DFT results

Crystal, Symmetry, System, Method, Remark, Result, measured
RhSn2, I4/mcm, -, HSEsol, -, average volume per atom 18.9 Å³/atom, volume = 19.37 Å³/atom (diffraction)
Fe3Al, Fm-3m, -, r²SCAN+D3, -, spin moment per Fe atom 2.62 μ_B, "ordered moment = 1.46 μB (D03, for Fe, Fe1 site)"
orthorhombic Bi2Nb2O9Sr, -, -, GGA-PBE, the highest polar mode's, TO(Γ) frequency 843 cm⁻¹, -
zinc-blende GaAs, F-43m, on the r2SCAN structure, GGA-PBEsol, on the structure from r²SCAN, high-frequency dielectric constant 14.4, electronic permittivity = 10.9 (cubic)